Crystal; Symmetry; System; Method; Remark; Result; measured
SrAuSb; P63/mmc; -; HSE06; -; volume 28.3 Å³/atom; volume = 27.40 Å³/atom (diffraction)
Ti5VIr2; P-4m2; -; r²SCAN; -; volume 15.3 Å³/atom; -
BaGaSiH; P3m1; -; HSE06; -; volume 20.7 Å³/atom; volume = 21.11 Å³/atom (diffraction)
PdTa2Se6; C2/m; -; r²SCAN+rVV10; -; "exfoliation energy 22.0 meV/Å²; depth of a free layer's highest filled level below the vacuum's 5.23 eV; net moment of a free layer 0 μB per nm²; calculated excess of a free layer's band gap over the crystal's 0.00 eV; step in the vacuum level across a free layer 0.00 eV"; -
Mn2GeRuO6; R3; start: HSE06; DFT (HSE06); -; band gap of the HSE06 run from which G0W0 starts 1.39 eV; -
TaTcO4; P-1; -; r²SCAN; -; "density 8.50 g/cm³; energy above competing phases 105 meV/atom; cohesive energy 6.59 eV/atom; states at Fermi level 0.20 per eV per atom"; -
BiBr3 (bismuth tribromide); P21/c; -; r²SCAN+D4; -; volume 32.7 Å³/atom; volume = 33.01 Å³/atom (diffraction)
AgAuBr3Cl; Cc; -; r²SCAN+rVV10; -; volume 25.7 Å³/atom; -
ZnWO4; C2/m; -; r²SCAN; -; energy of formation -2.11 eV/atom; ZnWO4 (P2/c): formation enthalpy = -2.12 eV/atom (298 K)
PrOs4Si2; Cmmm; -; PBE; -; bulk modulus 212 GPa; -
GeSiS4; I222; -; HSE06; -; calculated least direct gap 3.50 eV; -
AcOCl (actinium oxychloride); R-3m; -; r²SCAN+rVV10; -; energy of formation -3.42 eV/atom; -
LiCaAs; Pnma; -; PBE; -; net moment 0.00 μB/atom; -
Sr2LuTaO6; P21/c; -; r²SCAN; -; volume 13.8 Å³/atom; -
Cr2O3F; Pmn21; -; r²SCAN+U; the magnetic order is undecided; "largest atomic moment 2.26 μB; magnetisation 0.97 T; size of the spin polarisation at Fermi level 100 %; lead of parallel spins over the best other order 1 meV per magnetic atom"; -
Rb2ThF6; P-62m; -; r²SCAN0; -; energy of formation -3.97 eV/atom; -
Ba2ZnWO6 (barium zinc tungstate); R-3m; -; PBEsol; -; net moment 0.00 μB/atom; -
BeMoO4 (beryllium molybdate); I-4; -; r²SCAN+U; -; volume 19.0 Å³/atom; -
BeSnO3; R-3c; -; PBE; -; bulk modulus 181 GPa; -
BaLaMn2O6; R-3; -; r²SCAN; -; energy of formation -2.79 eV/atom; -
BeGaAsTe; P-421m; -; r²SCAN; -; "density 5.15 g/cm³; energy above competing phases 24 meV/atom; cohesive energy 3.38 eV/atom"; -
BePO3F; P1; -; DD-r²SCANH; -; excess of the least direct gap over the band gap by DD-r2SCANH 0.04 eV; -
ScMn2Pt4Ga; Cmmm; -; PBE; -; volume 15.5 Å³/atom; -
LaOs2P2; I4/mmm; -; PBE; -; energy of formation -0.78 eV/atom; -
Y2CoN3; Immm; -; r²SCAN; the magnetic order is undecided; net moment 0.34 μB/atom; -
BaAg2SiTe4; I222; -; r²SCAN+rVV10; -; calculated band gap 0.00 eV; -
CuScTe2; P3m1; -; r²SCAN; -; "density 5.82 g/cm³; energy above competing phases 27 meV/atom; cohesive energy 4.01 eV/atom"; -
KOsO3; Pm-3m; -; HSE06; -; calculated least direct gap 2.19 eV; -
La4Mn2Si2H7; P4mm; -; r²SCAN; -; "largest atomic moment 3.61 μB; magnetisation 0.00 T; size of the spin polarisation at Fermi level 0.0 %; lead of parallel spins over the best other order -245 meV per magnetic atom"; -
RbHgAuI6; I-4m2; -; HSEsol; -; calculated band gap 1.26 eV; -
TiN (titanium mononitride); -; -; PBE; -; "density 5.37 g/cm³; energy above competing phases -329 meV/atom; cohesive energy 7.00 eV/atom; states at Fermi level 0.42 per eV per atom"; density = 5.43 g/cm³ (theoretical (fully dense) value), cohesive energy = 6.6 eV per atom (NaCl type)
TlMnO(OH)3; P1; -; r²SCAN+U+rVV10; -; energy of formation -1.25 eV/atom; -